Simulation summary

When Ti₃Rh [Pm3̄m] is calculated with HSE12, the calculated band gap is 0.0 eV.
We ran evGW0@r²SCAN on chalcopyrite ZnSnN₂ (P = 5 GPa) and found that its calculated band gap is 1.1 eV.
When Nb₄CN [I4̄m2] is calculated with DFT-PBEsol, the calculated band gap is 0.0 eV.
We ran hybrid DFT (HSE06) on WInO₄ [Cmmm] and found that its calculated band gap is 0.0 eV.
When tetragonal scheelite BiVO₄ [I4₁/a] ((110) biaxial strain, ε = -1.5%) is calculated with hybrid DFT (HSE06), the calculated band gap is 3.2 eV.
When L12 Pt₃Al ((110) biaxial strain, ε = +1.6%) is calculated with HISS+SOC, the calculated band gap is 0.0 eV.
We ran rVV10 on Hf₂TaSe₄Te₂ [P3m1] (uniaxial strain ∥ [11̄00]: -1%) and found that its calculated band gap is 0.0 eV.
In experiments on BaS2 (C2/c), the optical gap is 2.7 eV (give or take 0.1, taken as an indirect gap, at room temperature, from a Tauc plot of transmittance, on a polycrystalline film). When BaS₂ [Immm] ((010) biaxial strain, ε = +2.4%) is calculated with DD-PBE0, the calculated band gap is 2.5 eV.
We ran DFT-PBEsol on ScAuIn5 [P4/mmm] and found that its calculated band gap is 0.0 eV.
We ran hybrid DFT (HSE06) on SnGe₂S₆ [C2/c] and found that its calculated band gap is 2.9 eV.
Experiment gives NbO2F (alloy, Pm-3m) a band gap of 3.1 eV (diffuse reflectance). We ran RS-DDH on NbO₂F [Cc] and found that its calculated band gap is 4.3 eV.
When ordered HfSe₀.₅S₀.₅ [Imma] is calculated with AM05, the calculated band gap is 0.0 eV.
When KRhSe₂ [P3̄m1] (lattice parameters set to KRhS₂ values) is calculated with r²SCAN+D3(BJ)-ATM, the calculated band gap is 1.2 eV.
We ran r²SCAN0 on Ba3OTe2 [P-3m1] and found that its calculated band gap is 2.9 eV.
In the lab, DyVO4 (I41/amd) shows a band gap of 3.65 eV (powder, diffuse reflectance). When DyVO₄ [I4₁/amd] is calculated with DFT-PBEsol, the calculated band gap is 0.0 eV.
When MgNdCo₂P₂ [P3̄m1] is calculated with BEEF-vdW, the calculated band gap is 0.0 eV.